Simulation summary

PBEsol on HSE06 bands+SOC gives zinc-blende InP (F-43m) (-0.75% biaxial strain in the (111) plane) a 300 K electron mobility averaged over x, y and z of 3664 cm² V⁻¹ s⁻¹, a mean μe in the strained plane at room temperature of 3626 cm² V⁻¹ s⁻¹, an electron drift mobility at room temperature, perpendicular to the strain plane of 3739 cm² V⁻¹ s⁻¹, a hole mobility μh at room temperature (averaged over directions) of 201.1 cm² V⁻¹ s⁻¹, an average μh in the strain plane at room temperature of 251.5 cm² V⁻¹ s⁻¹ and a hole mobility perpendicular to the strained plane at room temperature of 100.5 cm² V⁻¹ s⁻¹. In experiments on unstrained InP (F-43m), the electron mobility is 4500 cm²/(V s) (298 K, representative value) and the hole mobility is 150 cm²/(V s) (low-field).

DFT (PBEsol) predicts that tetragonal InGa2As3 (I-4m2) has a Hill shear modulus of 35.19 GPa, a Young's modulus E in the Hill approximation of 89.06 GPa, a C11 of 116.3 GPa, a C12 of 25.90 GPa, a C13 of 47.11 GPa and a C33 of 96.88 GPa.

DFT (r2SCAN) predicts that cubic TiWRuAl (F-43m) has a Debye temperature ΘD from the average sound velocity of 334.0 K.

DFT (r2SCAN) gives trigonal Hf2NbC2N (P3m1) a N(E) within ~0.2 eV of EF of 0.247 states/eV per atom, a Hill shear modulus of 190.1 GPa, a Young's modulus E in the Hill approximation of 461.7 GPa, a C11 of 518.0 GPa, a C12 of 138.8 GPa and a C13 of 153.6 GPa.

DFT (LDA) gives tetragonal ordered ZnTe0.5S0.5 (P-4m2) an enthalpy of mixing ΔH_mix from the F-43m end members ZnTe and ZnS of 64.41 meV atom⁻¹.

rev-vdW-DF2 gives 2H graphite (C) (biaxial ε∥ = +2.4%, (0001) plane) an incompressibility of 128 GPa. When unstrained C (graphite, P63/mmc) is measured, the bulk modulus is 34 GPa.

DFT (PBEsol) gives hcp Cd (P63/mmc) (under an applied pressure of 3 GPa) a computed electronic band gap of 0.00 eV. Experimentally, Cd (P63/mmc) at ambient pressure has a band gap of 0 eV (a metal, no gap).

DFT (PBEsol) gives RuRhAl2 (P4/mmm) (1 + 1 superlattice) a bulk resistivity at room temperature of 6.4 μΩ·cm.

GW (G0W0 from PBE) predicts that rutile SnO2 (P42/mnm) has a computed electronic band gap of 2.41 eV. Experiment gives it a band gap of 3.6 eV (bulk).

DFT (PBEsol) predicts that 1T-LiTiS2 has a bulk resistivity at room temperature of 77.2 μΩ·cm.

DFT (LDA) gives cubic Na4H3Cl (Pm-3m) an incompressibility of 28 GPa.

DFT (PBEsol) gives wurtzite ZnS (P63mc) (at 2.5 GPa) a computed minimum direct band gap of 2.287 eV. As measured, ZnS (2H, P63mc) at ambient pressure has a band gap of 3.91 eV (2 K, gap at Gamma).

PET-OMAD-S (machine-learned potential) predicts that rhombohedral Sb (R-3m) (biaxial ε∥ = +2%, (0001) plane) has a strain energy Es of 6.229 meV atom⁻¹ and an average in-plane stress (tensile positive) of 1.637 GPa.

DFT (PBEsol) predicts that RhCuAl2 (P4/mmm) has a ρ of 7.013 g cm⁻³, a nearest-neighbor distance averaged over all atoms of 2.567 Å, an a-axis length of 2.962 Å, a lattice parameter c of 5.947 Å and an average distance from the Cu site to its 8 nearest neighbors of 2.566 Å.

PET-MAD-S 1.6 (machine-learned potential) predicts that fcc Ir (Fm-3m) (+1.2% uniaxial strain along [001]) has a strain energy Es of 2.330 meV atom⁻¹ and a stress along the uniaxial loading direction (positive for tension) of 4.452 GPa.

PET-OMAD-S (machine-learned potential) predicts that cubic Li2AgGe (F-43m) has a Hill shear modulus of 28.53 GPa, a Young's modulus E in the Hill approximation of 73.57 GPa, a C11 of 70.60 GPa, a C12 of 51.90 GPa, a C44 of 57.56 GPa and a Poisson's ratio (Voigt–Reuss–Hill average) of 0.289.

DFT (PBEsol) gives wurtzite BAs an atomic volume of 13.6 Å3/atom. In experiments on BAs (F-43m), the volume is 13.63 Å³/atom (diffraction).

DFT (PBEsol) gives TaWNb2 (Fm-3m) an atomic volume of 17.0 Å3/atom.

PET-OMat-S+D3(BJ) (machine-learned potential) gives trigonal Al3PAs2 (P3m1) (remark: without LO-TO splitting) a maximum zone-center phonon frequency (no LO-TO splitting) of 435 cm-1.

MACE-MPA-0 (machine-learned potential) gives tetragonal ordered Ta0.5Nb0.5N (P4/mmm) a C11 of 400.7 GPa, a C12 of 403.4 GPa, a C13 of 206.5 GPa, a C33 of 583.6 GPa and a C44 of -10.75 GPa.

DFT (r2SCAN) gives rhombohedral AuAlGa (R-3m) (2/2 SL) a computed electronic band gap of 0.00 eV.

PET-OMAD-S (machine-learned potential) gives rhombohedral NbTaVC2 (R3m) a softest optical mode frequency at q = 0 (negative if unstable) of 101.0 cm-1.

DFT (r2SCAN) predicts that hexagonal HfTaN2 (P-6m2) has a bulk resistivity at room temperature of 28.9 μΩ·cm.

MACE-MPA-0 (machine-learned potential) predicts that WMoCAl (P3m1) has a formation energy of -0.06 eV atom⁻¹.